Computed values

Crystal & Space group & Case & Functional & Remark & Result & experiment \\
\hline
tetragonal Be2 Cd3 Te5 & I-4m2 & - & DD-r2SCANH+SOC & - & theoretical smallest direct gap 2.245 eV & - \\
CuAu-type copper indium sulfide & - & - & r²SCAN & without LO-TO splitting & top optical phonon 306 cm⁻¹ & CuInS2 (I-42d): highest zone-centre phonon = 328 cm⁻¹ (infrared spectroscopy) \\
orthorhombic Cu1 Pd1 Rh1 Zr1 & Pmmm & - & r²SCAN & - & density of states within about 0.2 eV of the Fermi level 0.209 states/eV per atom; mean Fermi velocity 3.982 10⁵ m/s & - \\
orthorhombic C3 Pb3 Si2 & Fmm2 & - & BEEF-vdW & - & energy of formation 0.75 eV per atom & - \\
Ruddlesden-Popper Sr2MnO4 & - & +2.4% biaxial strain in the (100) plane & r2SCAN-L & not the ground state & largest spin moment on one atom 2.617 μB & unstrained Sr2MnO4 (K2NiF4 type, I4/mmm): ordered moment = 2.42 μB (for Mn, along c, neutron diffraction) \\
tetragonal Cu1 K1 Na4 O2 Se1 & P4/mmm & - & PBEsol & - & elastic constant C13 17.11 GPa; elastic constant C33 90.75 GPa; elastic constant C44 8.98 GPa; Poisson's ratio (Hill average) 0.291; longitudinal speed of sound in a polycrystal 4.602 km/s; transverse speed of sound in a polycrystal 2.497 km/s & - \\
cubic Nb1 Pb1 Rh1 & F-43m & - & PBEsol & - & mean electron mass 0.21 electron masses & - \\
cubic Br6 Cs2 Na1 Sb1 & Fm-3m & - & WC & - & volume 36.0 Å³ per atom & - \\